At the GGA-PBE level, TiGe (space group F-43m) (remark: doubtful: the cell is unstable against strain in DFT) shows an elastic constant C11 of 51.92 GPa, an elastic constant C12 of 64.92 GPa and an elastic constant C44 of -11.59 GPa.

At the EAM (force field) level, Co6WTa (space group P-6m2) shows an elastic constant C11 of 128.1 GPa, an elastic constant C12 of 388.0 GPa, an elastic constant C13 of 144.1 GPa, an elastic constant C33 of 355.1 GPa and an elastic constant C44 of 47.15 GPa.

At the rev-vdW-DF2 level, SnCdO2 (space group P4mm) (on the lattice of PbSnO2) shows an elastic constant C11 of 39.15 GPa, an elastic constant C12 of 50.55 GPa, an elastic constant C13 of -4.10 GPa, an elastic constant C33 of 11.86 GPa and an elastic constant C44 of -21.72 GPa.

According to PET-OMat-S (machine-learned potential), SnFe4Ti2C (space group P4/mmm) has an elastic constant C11 of 288.7 GPa, an elastic constant C12 of 146.0 GPa, an elastic constant C13 of 164.7 GPa, an elastic constant C33 of 262.6 GPa and an elastic constant C44 of -133.3 GPa.

According to PET-OMAD-S (machine-learned potential), CuMo (space group P4/mmm) has an elastic constant C11 of 326.8 GPa, an elastic constant C12 of 172.5 GPa, an elastic constant C13 of 153.0 GPa, an elastic constant C33 of 281.4 GPa and an elastic constant C44 of 121.6 GPa.

According to MACE-MPA-0 (machine-learned potential), Mn3Hg2O5 (space group I4/mmm) has an elastic constant C11 of 129.1 GPa, an elastic constant C12 of 23.89 GPa, an elastic constant C13 of 12.58 GPa, an elastic constant C33 of 35.66 GPa and an elastic constant C44 of 13.73 GPa.

At the SevenNet-0 (machine-learned potential) level, SnMo3 (space group P63/mmc) shows an elastic constant C11 of 222.3 GPa, an elastic constant C12 of 194.9 GPa, an elastic constant C13 of 136.7 GPa, an elastic constant C33 of 226.6 GPa and an elastic constant C44 of -4.28 GPa.

According to PET-OMat-S (machine-learned potential), CuSbS2 (space group R3m) has an elastic constant C11 of 37.70 GPa, an elastic constant C12 of 53.86 GPa, an elastic constant C13 of 59.65 GPa, an elastic constant C33 of 92.12 GPa and an elastic constant C44 of -53.54 GPa.

According to GGA-PBE, CsCl-type RhTi (remark: doubtful: the cell is unstable against strain in DFT) has an elastic constant C11 of 146.3 GPa, an elastic constant C12 of 209.3 GPa and an elastic constant C44 of 60.26 GPa.

According to GGA-PBE, fluorite HfH2 (remark: doubtful: the cell is unstable against strain in DFT) has an elastic constant C11 of 88.60 GPa, an elastic constant C12 of 179.0 GPa and an elastic constant C44 of -45.77 GPa.

At the PET-MAD-S 1.6 (machine-learned potential) level, InCuRbCsCl6 (space group F-43m) shows an elastic constant C11 of 34.11 GPa, an elastic constant C12 of 37.09 GPa and an elastic constant C44 of 19.68 GPa.

According to DFT-LDA, Co (space group Im-3m) (remark: doubtful: the cell is unstable against strain in DFT) has an elastic constant C11 of 201.7 GPa, an elastic constant C12 of 288.6 GPa and an elastic constant C44 of 162.3 GPa.

At the MACE-MPA-0 (machine-learned potential) level, HfO2 (space group P42/nmc) shows an elastic constant C11 of 351.8 GPa, an elastic constant C12 of 242.3 GPa, an elastic constant C13 of 42.95 GPa, an elastic constant C33 of 264.4 GPa and an elastic constant C44 of -9.72 GPa.

According to PET-OMat-S (machine-learned potential), Al2Mo (space group Fm-3m) (remark: doubtful: the cell is unstable against strain in DFT) has an elastic constant C11 of 59.83 GPa, an elastic constant C12 of 95.73 GPa and an elastic constant C44 of -24.31 GPa.

According to MACE-MPA-0 (machine-learned potential), MoTiBa2S6 (space group P-3m1) has an elastic constant C11 of 73.73 GPa, an elastic constant C12 of 36.38 GPa, an elastic constant C13 of 20.18 GPa, an elastic constant C33 of 96.16 GPa and an elastic constant C44 of -4.48 GPa.

At the DFT-LDA level, SnPbSe2 (space group P4mm) (remark: doubtful: the cell is unstable against strain in DFT) shows an elastic constant C11 of 28.70 GPa, an elastic constant C12 of 100.2 GPa, an elastic constant C13 of 28.97 GPa, an elastic constant C33 of 47.38 GPa and an elastic constant C44 of -1.38 GPa.

At the GGA-PBEsol level, Ti (space group Im-3m) (remark: doubtful: the cell is unstable against strain in DFT) shows an elastic constant C11 of 98.82 GPa, an elastic constant C12 of 121.9 GPa and an elastic constant C44 of 38.79 GPa.

Experimentally, Pd (Fm-3m) has a C11 of 227.1 GPa (single crystal, 300 K), a C12 of 176 GPa (cubic, single crystal, 298 K, adiabatic) and a C44 of 71.37 GPa (single crystal, 293 K, ultrasonic). According to GFN1-xTB (tight binding), Pd has an elastic constant C11 of 148.5 GPa, an elastic constant C12 of 150.0 GPa and an elastic constant C44 of 17.39 GPa.

At the WC level, LiBeBi (space group P4/nmm) (remark: doubtful) shows an elastic constant C11 of 123.3 GPa, an elastic constant C12 of 3.44 GPa, an elastic constant C13 of 19.37 GPa, an elastic constant C33 of 52.03 GPa and an elastic constant C44 of -14.68 GPa.

According to PET-OMat-S (machine-learned potential), InCuNiCo (space group F-43m) has an elastic constant C11 of 124.9 GPa, an elastic constant C12 of 137.7 GPa and an elastic constant C44 of 62.08 GPa.

According to DFT-LDA, CdSrO2 (space group R-3m) (on the lattice of SrCaO2) has an elastic constant C11 of 175.8 GPa, an elastic constant C12 of 94.12 GPa, an elastic constant C13 of 68.05 GPa, an elastic constant C33 of 180.2 GPa and an elastic constant C44 of 32.69 GPa.

When Pt (Fm-3m) is measured, the C11 is 347 GPa (cubic, single crystal, 298 K), the C12 is 251 GPa (fcc) and the C44 is 73.4 GPa (single crystal, 300 K, inelastic X-ray scattering). According to GFN1-xTB (tight binding), Pt has an elastic constant C11 of 196.1 GPa, an elastic constant C12 of 192.3 GPa and an elastic constant C44 of -29.84 GPa.

At the EAM (force field) level, Al5Co (space group R-3c) shows an elastic constant C11 of 83.79 GPa, an elastic constant C12 of 105.3 GPa, an elastic constant C13 of 55.67 GPa, an elastic constant C33 of 139.0 GPa and an elastic constant C44 of -15.98 GPa.

At the MACE-MPA-0 (machine-learned potential) level, NiPtMnGe (space group F-43m) shows an elastic constant C11 of 129.1 GPa, an elastic constant C12 of 170.0 GPa and an elastic constant C44 of 27.83 GPa.

At the SevenNet-l3i5 (machine-learned potential) level, AlCu6Ir (space group R-3m) shows an elastic constant C11 of 235.7 GPa, an elastic constant C12 of 130.8 GPa, an elastic constant C13 of 85.12 GPa, an elastic constant C33 of 240.8 GPa and an elastic constant C44 of 19.92 GPa.

According to PET-OMAD-S (machine-learned potential), SbGaAl2N4 (space group P-42m) has an elastic constant C11 of 192.2 GPa, an elastic constant C12 of 136.3 GPa, an elastic constant C13 of 139.9 GPa, an elastic constant C33 of 197.7 GPa and an elastic constant C44 of -725.5 GPa.

At the GFN1-xTB (tight binding) level, HfSi5C6 (space group P3m1) shows an elastic constant C11 of 344.3 GPa, an elastic constant C12 of 110.5 GPa, an elastic constant C13 of 78.90 GPa, an elastic constant C33 of 358.1 GPa and an elastic constant C44 of -3.06 GPa.

At the MACE-MPA-0 (machine-learned potential) level, Ca2CuBiO4 (space group P4/mmm) shows an elastic constant C11 of 269.4 GPa, an elastic constant C12 of 107.8 GPa, an elastic constant C13 of 15.19 GPa, an elastic constant C33 of 103.7 GPa and an elastic constant C44 of -12.49 GPa.

According to PET-MAD-S 1.6 (machine-learned potential), Al3YB2N6 (space group P3m1) (remark: doubtful: it relaxed to a cell whose proportions differ from the given one's by over 8%) has an elastic constant C11 of 393.2 GPa, an elastic constant C12 of 85.44 GPa, an elastic constant C13 of 21.34 GPa, an elastic constant C33 of -52.75 GPa and an elastic constant C44 of 4.26 GPa.

At the SevenNet-0 (machine-learned potential) level, SbTaO4 (space group I-4m2) shows an elastic constant C11 of 266.5 GPa, an elastic constant C12 of 135.2 GPa, an elastic constant C13 of 118.5 GPa, an elastic constant C33 of 149.2 GPa and an elastic constant C44 of -437.8 GPa.

According to MACE-MPA-0 (machine-learned potential), Sc2Y2La2O9 (space group P3m1) (remark: doubtful: the cell is unstable against strain in DFT) has an elastic constant C11 of 138.0 GPa, an elastic constant C12 of 185.5 GPa, an elastic constant C13 of 91.66 GPa, an elastic constant C33 of 156.1 GPa and an elastic constant C44 of 43.10 GPa.

According to EAM (force field), Al2Cu5Ag (space group R-3m) has an elastic constant C11 of 170.5 GPa, an elastic constant C12 of 93.99 GPa, an elastic constant C13 of 71.18 GPa, an elastic constant C33 of 181.7 GPa and an elastic constant C44 of 15.27 GPa.